CsCl-type TmZn by rev-vdW-DF2 -> volume 21 Å³/atom; vs measured: volume = 21.70 Å³/atom (diffraction)
B2 TiFe by AM05 -> volume 12 Å³/atom; vs measured: volume = 13.18 Å³/atom (diffraction)
θ-CuAl2 by SCAN -> volume 14 Å³/atom; vs measured: volume = 14.96 Å³/atom (diffraction)
ferruccite (NaBF4) (#63) by HSEsol -> volume 12 Å³/atom; vs measured: volume = 12.11 Å³/atom (diffraction)